First-principles data

## Ta2NiO6 in No. 136, structure from r2SCAN with a Hubbard U correction
G0W0 from r2SCAN results
computed band gap: 4.0 eV

## Ti3O7H2 in No. 12
MS2 results
computed band gap: 3.5 eV
lab value: Ti3O7H2 (layered trititanate, C2/m): band gap 3.65 eV (nanostructure, UV-vis diffuse reflectance)

## half-Heusler ZrCoSb in F-43m
r2SCAN+D4 results
computed band gap: 1.2 eV

## ZrS3 in P21/m
BEEF-vdW results
computed band gap: 1.3 eV
lab value: band gap 1.91 eV

## α-WCl6
HSE06, corrected for spin-orbit coupling results
computed band gap: 2.8 eV

## wurtz-stannite CdCu2SiS4, with r2SCAN cell and atomic positions
HSE06 with spin-orbit coupling results
computed band gap: 2.3 eV
lab value: band gap 2.52 eV (powder, UV/Vis/NIR diffuse reflectance)

## CrBr3 in R-3
HSEsol results
computed band gap: 3.1 eV
lab value: optical gap 1.48 eV (1.6 K, photoluminescence)

## perovskite ZrBaS3, lattice parameters and atomic positions from r2SCAN+rVV10
r2SCANh results
computed band gap: 1.9 eV
lab value: band gap 1.78 eV (powder, diffuse reflectance)

## alpha-BaZn2As2 in Pnma
BEEF-vdW results
computed band gap: 0.5 eV
lab value: BaZn2As2 (tetragonal ThCr2Si2-type (beta), I4/mmm): band gap 0.23 eV (ceramic, four-probe dc conductivity)

## Ba5Nb4O15 in P-3m1, on the r2SCAN structure
an optimally tuned hybrid with spin-orbit coupling results
computed band gap: 4.7 eV
lab value: band gap 3.85 eV (layered perovskite)

## T′-Nd2CuO4 in I4/mmm, on the r2SCAN+U structure
PBE0 results
remark: 4f levels left out
computed band gap: 3.1 eV

## CdK3B5O10 in No. 14, with r2SCAN cell and atomic positions
B3LYP results
remark: it relaxed far from the starting structure
computed band gap: 5.9 eV

## Hg3Cs2S4 in No. 72
PBE+D3 results
computed band gap: 1.8 eV
lab value: band gap 2.81 eV (direct)

## TiOCl in No. 59
HSEsol results
computed band gap: 2.1 eV
lab value: band gap 2.0 eV (orthorhombic FeOCl type, optical spectroscopy)

## bismuthinite (Bi2S3)
MS2 results
computed band gap: 1.6 eV
lab value: band gap 1.3 eV (orthorhombic)

## rock-salt LiCl in No. 225
HSEsol results
computed band gap: 7.8 eV
lab value: band gap 9.3 eV (NaCl structure)